Calculated properties

According to PET-OMat-S (machine-learned potential), Ca3Ga2O6 (I4/mmm, No. 139) (-1% uniaxial strain along [100]) has a volume of 12.7 Å3/atom. According to r2SCAN, AgCuHgSnTe4 (I-4, No. 82) has a volume of 32.0 Å3/atom. According to AM05, As2B2C2La3 (C2/m, No. 12) has a volume of 20.3 Å3/atom. According to r2SCAN, Ba2InPSb (P21/m, No. 11) (at 0.5 GPa) has a volume of 35.8 Å3/atom. When C6H8N2O2 (P21/c) is measured, the volume is 8.64 Å³/atom (173 K, diffraction). According to CHGNet 0.3.0+D3(BJ) (machine-learned potential), C6H8N2O2 (P21/c) has a volume of 8.1 Å3/atom. According to MACE-MPA-0+D3(BJ) (machine-learned potential), C16H10ZnN4O2 (P-1, No. 2) (remark: doubtful: it relaxed to a cell whose proportions differ from the given one's by over 8%) has a volume of 10.3 Å3/atom. At the r2SCAN level, ordered In0.4Al0.6As0.8Sb0.2 (Imm2, No. 44) shows a volume of 26.3 Å3/atom. At the r2SCAN+rVV10 level, C2ZnN2Se2 (C2/m) (at 0.5 GPa) shows a volume of 18.0 Å3/atom.